With r²SCAN, we obtain for CaIn2F8 (space group C2/m) a modulus of rigidity (G) of 26.6 GPa, a Young's modulus (Y) of 70.6 GPa, a Poisson ratio of 0.33, a mass per unit volume of 4.39 g/cm^3, a K of 63.3 GPa and a universal anisotropy index A^U of 3.4.

Calculations on HfZrRh4Zn2 (space group P4/mmm) with r²SCAN yield a modulus of rigidity (G) of 76.8 GPa, a Young's modulus (Y) of 204 GPa, a Poisson ratio of 0.33, a mass per unit volume of 11.1 g/cm^3, a K of 196 GPa and a universal anisotropy index A^U of 0.25.

With r²SCAN, we obtain for KNaEuTaO5 (space group P4/nmm) a modulus of rigidity (G) of 42.1 GPa, a Young's modulus (Y) of 108 GPa, a Poisson ratio of 0.28, a mass per unit volume of 5.95 g/cm^3, a K of 81.7 GPa and a universal anisotropy index A^U of 0.66.

With r²SCAN, we obtain for Zr3Ti2Ga3 (space group P6_3/mcm) a modulus of rigidity (G) of 75.9 GPa, a Young's modulus (Y) of 188 GPa, a Poisson ratio of 0.24, a mass per unit volume of 6.43 g/cm^3, a K of 117 GPa and a universal anisotropy index A^U of 0.13.

Calculations on Sr2Rh2CuGe3 (space group Amm2) with r²SCAN yield a modulus of rigidity (G) of 47.1 GPa, a Young's modulus (Y) of 120 GPa, a Poisson ratio of 0.27, a mass per unit volume of 6.86 g/cm^3, a K of 88.2 GPa and a universal anisotropy index A^U of 0.46.

With r²SCAN, we obtain for MnSc2HfS6 (space group R3) a modulus of rigidity (G) of 36.7 GPa, a Young's modulus (Y) of 96.1 GPa, a Poisson ratio of 0.31, a mass per unit volume of 4.11 g/cm^3, a K of 83.8 GPa and a universal anisotropy index A^U of 0.05.

With r²SCAN, we obtain for Sr2CaPd4Sb3 (space group P-4m2) a modulus of rigidity (G) of 19.6 GPa, a Young's modulus (Y) of 53.9 GPa, a Poisson ratio of 0.38, a mass per unit volume of 6.98 g/cm^3, a K of 72.0 GPa and a universal anisotropy index A^U of 0.92.

Experiment gives Mo2C (Pbcn) a shear modulus of 139 GPa (ultrasonic pulse-echo) and a Poisson's ratio of 0.264 (ultrasonic pulse-echo). Experiment gives Mo2C (hexagonal (L'3), P63/mmc) a density of 9.2 g/cm³ (X-ray density). Experiment gives Mo2C (phase not stated) a Young's modulus of 540 GPa and a bulk modulus of 307 GPa. Calculations on Mo2C (space group P-31m) with r²SCAN yield a modulus of rigidity (G) of 154 GPa, a Young's modulus (Y) of 397 GPa, a Poisson ratio of 0.29, a mass per unit volume of 9.07 g/cm^3, a K of 312 GPa and a universal anisotropy index A^U of 0.11.

Calculations on ScZr2Al3 (space group Imma) with r²SCAN yield a modulus of rigidity (G) of 56.8 GPa, a Young's modulus (Y) of 143 GPa, a Poisson ratio of 0.26, a mass per unit volume of 4.44 g/cm^3, a K of 99.0 GPa and a universal anisotropy index A^U of 1.2.

Calculations on Sc4NiAl12 (space group Im-3m) with r²SCAN yield a modulus of rigidity (G) of 73.6 GPa, a Young's modulus (Y) of 176 GPa, a Poisson ratio of 0.20, a mass per unit volume of 3.27 g/cm^3, a K of 97.5 GPa and a universal anisotropy index A^U of 0.00.

With r²SCAN, we obtain for LiNi2Si (space group Fm-3m) a modulus of rigidity (G) of 68.9 GPa, a Young's modulus (Y) of 182 GPa, a Poisson ratio of 0.32, a mass per unit volume of 6.13 g/cm^3, a K of 166 GPa and a universal anisotropy index A^U of 3.4.

Calculations on Sr5In5Sn (space group P-6m2) with r²SCAN yield a modulus of rigidity (G) of 16.3 GPa, a Young's modulus (Y) of 42.1 GPa, a Poisson ratio of 0.30, a mass per unit volume of 5.21 g/cm^3, a K of 34.3 GPa and a universal anisotropy index A^U of 0.03.

Calculations on La3Sn2O (space group Pnma) with r²SCAN yield a modulus of rigidity (G) of 25.7 GPa, a Young's modulus (Y) of 66.2 GPa, a Poisson ratio of 0.29, a mass per unit volume of 6.01 g/cm^3, a K of 52.3 GPa and a universal anisotropy index A^U of 0.43.

With r²SCAN, we obtain for HfRhIrCu (space group Pmmm) a modulus of rigidity (G) of 96.5 GPa, a Young's modulus (Y) of 253 GPa, a Poisson ratio of 0.31, a mass per unit volume of 15.2 g/cm^3, a K of 226 GPa and a universal anisotropy index A^U of 0.58.

Calculations on ZnSnF4 (space group P-1) with r²SCAN yield a modulus of rigidity (G) of 28.0 GPa, a Young's modulus (Y) of 66.6 GPa, a Poisson ratio of 0.19, a mass per unit volume of 5.28 g/cm^3, a K of 33.7 GPa and a universal anisotropy index A^U of 0.71.

With r²SCAN, we obtain for ErCuPb (space group P6_3mc) a modulus of rigidity (G) of 52.5 GPa, a Young's modulus (Y) of 129 GPa, a Poisson ratio of 0.23, a mass per unit volume of 11.1 g/cm^3, a K of 78.9 GPa and a universal anisotropy index A^U of 0.15.